First-principles data

CaMgSi (calcium magnesium silicide) [Pnma]; BLYP; computed Eg 0.1 eV; vs observed: band gap 0.26 eV (photoemission)
intermetallic Ti₂Ag [I4/mmm]; r²SCAN; a-axis length 2.940 Å; unit-cell parameter c 11.929 Å; vs observed: a = 2.95 Å (MoSi2 type (C11b))
rock-salt CaO [Fm-3m]; revPBE; longitudinal wave velocity vl 7.68 km/s; vT 4.65 km/s; θ_Debye 627 K; vs observed: longitudinal speed of sound 8.155 km/s (rock salt, 298 K, Hill average of single-crystal constants, ultrasonic pulse), transverse speed of sound 4.928 km/s (rock salt, single crystal, 298 K, Hill average from single-crystal constants, ultrasonic pulse), Debye temperature 674.4 K (rock salt, 298 K, from elastic constants, Hill average, pulse ultrasonics)
Ag₂MoO₄ (silver molybdenum oxide) [Fd-3m]; vdW-DF3-opt2; atomic volume 14 Å3/atom; vs observed: volume 14.45 Å³/atom (298 K, diffraction)
ilmenite BiNaO₃ [R-3]; r2SCAN0; computed Eg 3.9 eV; vs observed: band gap 2.53 eV
Co2Al5 [P63/mmc]; MS2; Co spin magnetic moment ms 0.00 μB
layered Cs₃Sb₂I₉; HSE06; atomic volume 48 Å3/atom; vs observed: volume 46.04 Å³/atom (diffraction)
YbAgGe (ytterbium silver germanide) [P-62m]; r2SCAN+D3; formation energy per atom -0.6 eV/atom
Mg₂Si (magnesium silicide) [Fm-3m], structure from r2SCAN relaxation; HSE06; computed Eg 0.6 eV; vs observed: band gap 0.77 eV (cubic)
rutile ZnF₂ [P4₂/mnm]; BEEF-vdW; bulk modulus 89 GPa; vs observed: bulk modulus 109.57 GPa (rutile, 298 K, isothermal, Hill average of single-crystal constants, ultrasonic pulse)
hexagonal WC [P-6m2]; GGA-PBE; rigidity modulus μ of the isotropic aggregate 281 GPa; E_iso 679 GPa; Poisson's ratio (polycrystalline average) 0.207; C11 700 GPa; C12 231 GPa; C13 171 GPa; vs observed: shear modulus 274 GPa (δ-WC, hexagonal), Young's modulus 700 GPa (hexagonal), Poisson's ratio 0.22 (298 K), C11 720 GPa (single crystal), C12 254 GPa (single crystal), C13 267 GPa (single crystal)
grossite (Al₄CaO₇); BEEF-vdW, with its ensemble's spread; formation energy per atom -3.1 eV/atom; vs observed: formation enthalpy -4025.8 kJ/mol (298 K)
rock-salt VN; RPBE; atomic volume 9 Å3/atom; vs observed: volume 8.77 Å³/atom (diffraction)
farringtonite (Mg₃P₂O₈); HSE06; computed Eg 7.1 eV
rhombohedral BiI₃; revPBE+D3; atomic volume 41 Å3/atom; vs observed: volume 42.23 Å³/atom (diffraction)
trirutile Ta₂ZnO₆, r2SCAN-D4 optimized structure; r²SCAN; ion-clamped dielectric constant 5.10